Simulation summary

| Formula | Symmetry | Case | Theory | Remark | Result | experiment |
|---|---|---|---|---|---|---|
| BiLa3S2 | P-3m1, No. 164 | (11-20) slab, 8.6 Å film | GGA-PBEsol | - | density of states N(E) averaged over approximately E_F ± 0.2 eV 0.618 states/eV per atom | - |
| Cu4PdPt5 | P4/mmm, No. 123 | (101) slab, 10.8 Å film | r²SCAN | - | average nearest-neighbor distance 2.587 Å; film thickness measured between the outermost atomic centers 9.880 Å; shortest interatomic distance 2.487 Å | - |
| CoPd2Pt | R3m, No. 160 | - | PBEsol+DMFT | - | calculated electronic band gap 0.0 eV | - |
| Ag8Sb | I4/mmm, No. 139 | (100) slab, 17.4 Å film | r²SCAN+SOC | - | work function Φ 4.0 eV | - |
| PPd2Te3 | P-3m1, No. 164 | - | MACE-MPA-0 (machine-learned potential) | - | volume per atom 24 A^3/atom | - |
| Cr4S8Sn | F-43m, No. 216 | (001) slab, 10.0 Å film | HSEsol | doubtful: this k-mesh is coarse for a metal | electron affinity χ 5.4 eV | - |
| Ba2NiP | R3m, No. 160 | (11-20) slab, 8.2 Å film | GGA-PBEsol | - | specific surface energy 0.5 J/m2 | - |
| delafossite copper indium oxide | - | substitutional Nb on the In site (Nb_In), 14.3% Nb | r²SCAN | doubtful: two programs disagree under PBEsol | average distance from the dopant site to its 6 nearest neighbors 2.082 Å | - |
| TiCuAl6 | Cmmm | neutral Cu-on-Ti antisite, 32-atom cell, from the pure elements | GGA-PBEsol | - | E_f 1.6 eV | - |
| zirconium silicate (ZrSiO4) | Pmn2_1, No. 31 | - | mBEEF | - | volume per atom 11 A^3/atom | ZrSiO4 (I41/amd): volume 10.97 Å³/atom (diffraction) |
| Ge4Mo3Si4Ta | Pm, No. 6 | - | GGA-PBEsol | - | density of states N(E) averaged over approximately E_F ± 0.4 eV 0.214 states/eV per atom | - |
| F6RhZn | R-3, No. 148 | (10-10) slab, 4.3 Å film | HSE | doubtful: this k-mesh is coarse for a metal | electron affinity χ 9.3 eV | - |
| Sn5Ge11 | P-4m2 | neutral Sn vacancy (site 2 of 3), 32-atom cell | HSE | - | calculated highest occupied to lowest unoccupied eigenvalue gap 0.000 eV | - |
| AuSn | Pnma | (010) surface, 10.7 Å film | HSE | doubtful: it includes the strain energy of another functional's geometry | specific surface energy 0.6 J/m2 | - |
| ZrOs3B2 | P6/mmm | - | MS-B86bl | - | E_form -0.3 eV/atom | - |
| orthorhombic nickel germanide | - | - | r²SCAN+rVV10 | - | calculated electronic band gap 0.0 eV | - |
| GaMgRu | - | slab cut parallel to the (100) plane, about 10 Å thick (on the ordered crystal's own axes), with Al for the outermost Ga | N12 | - | work function Φ 4.0 eV | - |
| Sc2AsSb | P4/mmm | - | PET-OMat-S (machine-learned potential) | - | E_form -1.1 eV/atom | - |
| Na6OTe2 | P-3m1, No. 164 | - | r²SCAN+D4 | - | E_form -1.2 eV/atom | - |
| Sr3MgY3S8 | R-3m | neutral Y vacancy, 30-atom cell | HSE12s | - | density of states N(E) averaged over approximately E_F ± 0.4 eV 0.200 states/eV per atom | - |
| Ag2HgS3SnTe | Cm, No. 8 | - | r²SCAN | - | E_form -0.3 eV/atom | - |
| BiPSc2 | R-3m, No. 166 | (11-20) slab, 9.5 Å film | r²SCAN | - | work function Φ 4.2 eV | - |
| AuCaZn3 | Cmcm, No. 63 | (110) slab, 15.3 Å film | vdW-DF3-opt2 | - | work function Φ 4.0 eV | - |
| AsCs2Tl | P2_1/m, No. 11 | - | PET-OMat-S (machine-learned potential) | - | G_Hill 5.42 GPa; aggregate Young's modulus Y (VRH) 13.42 GPa; Poisson's ratio (Hill) 0.237; polycrystalline longitudinal sound velocity 1.761 km/s; aggregate shear-wave velocity V_S 1.033 km/s; Debye temperature from elastic constants 96.19 K | - |
| CsRbAuP | Ama2 | neutral Cs interstitial, 32-atom cell, from the pure elements | PBEsol+D3(BJ) | doubtful: it includes the strain energy of another functional's geometry | E_f 1.0 eV | - |
| hP12-tungsten diboride | P6_3/mmc, No. 194 | substitutional Au on the W site (Au_W), 25% Au | HSE | - | density of states N(E) averaged over approximately E_F ± 0.4 eV 0.214 states/eV per atom | - |
| Al5In | P4/mmm, No. 123 | substitutional Si on the Al site (Si_Al) (site 1 of 3), 1 in 20 | r²SCAN+SOC | - | density of states N(E) averaged over approximately E_F ± 0.4 eV 0.372 states/eV per atom | - |
| D03 Fe3Ge | - | - | GGA-PBEsol | - | magnetic moment per atom 1.3 μB/atom | saturation moment per atom 1.323 μB (saturation magnetisation) |
| Rh3W | P6_3/mmc, No. 194 | (10-11) slab, 9.6 Å film | r²SCAN | - | density of states N(E) averaged over approximately E_F ± 0.2 eV 0.966 states/eV per atom | - |
| AgAuSn2 | P2_1/m, No. 11 | (001) slab, 14.1 Å film | r²SCAN | - | average nearest-neighbor distance 2.821 Å; film thickness measured between the outermost atomic centers 12.91 Å; shortest interatomic distance 2.760 Å | - |
| TiVFeCo | F-43m | Zr substituting for Ti, 1 in 8 | r²SCAN | doubtful | density of states N(E) averaged over approximately E_F ± 0.4 eV 0.790 states/eV per atom; spin polarization near E_F 49.28 %; net spin magnetization integrated over the cell 14.1 μB; largest atomic spin magnetic moment 1.708 μB | - |
| Al2FeMn | I-4m2, No. 119 | - | LDA | - | magnetic moment per atom 1.0 μB/atom | Al2FeMn (alloy, Pm-3m): saturation moment per atom 0.44 μB (2 K, SQUID) |